{"formula": "CuF2", "sg": "Cmce", "experimental value": "CuF2 (monoclinic distorted rutile, P21/c): ordered moment = 0.75 μB (for Cu, neutron powder diffraction)", "xc": "vdW-DF2", "max. atomic spin moment ms [μ_B]": 0.713}
{"formula": "InAlO3", "sg": "R3c", "case": "at the lattice parameters of BiAlO3", "xc": "r2SCAN", "calculated energy gap [eV]": 2.52}